Simulation summary

Task: estimate the DFT (LDA) result for ordered NiBr0.5Cl1.5 (P-1) (ordering with P-1 symmetry, 43% of pairs unlike).
Answer: theoretical band gap 0.0 eV

Task: estimate the DFT (PBEsol) result for BeCN2 (I-42d).
Answer: theoretical band gap 4.3 eV

Task: estimate the hybrid DFT (HSE06) result for ordered SrMgSn0.25Ge0.75 (Pm).
Answer: theoretical band gap 0.4 eV

Q: What does hybrid DFT (HSE06) give for SrGeS3 (Pm-3m)?
A: The theoretical band gap is 0.0 eV.

Q: What does hybrid DFT (HSE06) give for Au2PbSb (P4/mmm)?
A: The theoretical band gap is 0.0 eV.

Q: What does rev-vdW-DF2 give for La4Se3 (R-3m)?
A: The theoretical band gap is 0.0 eV.

Q: What does hybrid DFT (HSE06) give for CoInSn (F-43m)?
A: The theoretical band gap is 0.0 eV.

Task: estimate the DFT (r2SCAN) result for Pb2SeTe (Pmn21).
Answer: theoretical band gap 0.8 eV
In the lab, PbSe0.5Te0.5 (alloy, Fm-3m) shows a band gap of 0.3 eV (300 K, optical gap).

Task: estimate the HSE12s result for Cs2CdAsH (P21/m).
Answer: theoretical band gap 2.0 eV

Q: What does DFT (PBEsol) give for SrSiV2O8 (P-3m1) (remark: doubtful: the cell's symmetry or starting geometry may have kept it from a lower structure)?
A: The theoretical band gap is 2.9 eV.

Task: estimate the hybrid DFT (HSE06) result for Cs2MnCl5Br (I4mm) (120° magnetic spiral).
Answer: theoretical band gap 2.1 eV

Q: What does hybrid DFT (HSE06) give for Al4As3N (Pm-3m) (lattice parameters set to Ga4As3N values)?
A: The theoretical band gap is 0.0 eV.

Q: What does HSEsol give for TaRuW2Mo2 (I4/mmm)?
A: The theoretical band gap is 0.0 eV.

Task: estimate the HSE03 result for AgAlSnSe4 (I-4).
Answer: theoretical band gap 2.0 eV
In experiments on AgAlSnSe4 (tetragonal), the band gap is 1.85 eV.

Task: estimate the DFT (PBEsol) result for NiAgF4 (Cmmm).
Answer: theoretical band gap 0.0 eV

Q: What does DFT (r2SCAN) give for Ta4SnC2Se (P-6m2) (uniaxial strain ε = -1.5% along [1-100])?
A: The theoretical band gap is 0.0 eV.

Q: What does MN12-SX give for CaMgNi4 (F-43m)?
A: The theoretical band gap is 0.0 eV.

Q: What does DFT (LDA) give for Ti3Sn (Pm-3m) (biaxially strained by -1.6% in the (001) plane)?
A: The theoretical band gap is 0.0 eV.

Task: estimate the TASK result for 1T-Sc2CCl2.
Answer: theoretical band gap 1.5 eV

Q: What does HSEsol give for SbAs5S3Se6 (Cm) (uniaxial strain ∥ [100]: +3%, transverse dimensions constant)?
A: The theoretical band gap is 0.9 eV.

Q: What does HSE06+D3(BJ) give for NbPt3S3Se5 (P3m1) (uniaxial strain ∥ [0001]: +2.25%, transverse dimensions constant)?
A: The theoretical band gap is 0.0 eV.

Task: estimate the hybrid DFT (HSE06) result for TiMnO4 (P21/c) (-1% biaxial strain in the (001) plane).
Answer: theoretical band gap 2.1 eV

Q: What does DD-RSH-CAM give for Al7As4Sb3 (R3) (uniaxial strain ε = +0.8% along [0001])?
A: The theoretical band gap is 1.9 eV.
Measurements on Al7As4Sb3 (alloy, F-43m) find a band gap of 1.64 eV (film, photocurrent spectrum).

Task: estimate the hybrid DFT (HSE06) result for Ge2AlTaO6 (R-3).
Answer: theoretical band gap 3.0 eV

Q: What does DFT (r2SCAN) give for InB4Sb5 (Imm2)?
A: The theoretical band gap is 0.0 eV.

Task: estimate the r²SCAN+D3(BJ) result for NiAgBr6 (C2/m).
Answer: theoretical band gap 0.0 eV

Q: What does optB86b-vdW give for Sr3Al2Sn4 (C2/m)?
A: The theoretical band gap is 0.0 eV.

Q: What does DFT (r2SCAN) give for W3Ag2Ni (P4/mmm) (on the lattice of W3Ir2Ni)?
A: The theoretical band gap is 0.0 eV.

Q: What does hybrid DFT (HSE06) give for Pd2CuIn (P4/mmm) (-2% biaxial strain in the (110) plane)?
A: The theoretical band gap is 0.0 eV.

Task: estimate the GW (G0W0@r²SCAN) result for Ba2SrV2O8 (R-3m).
Answer: theoretical band gap 6.3 eV

Task: estimate the DFT (r2SCAN) result for Mg2SSe (Pmmn).
Answer: theoretical band gap 2.6 eV

Q: What does SCAN give for ordered Ta0.25Nb0.75N (C2/m)?
A: The theoretical band gap is 0.0 eV.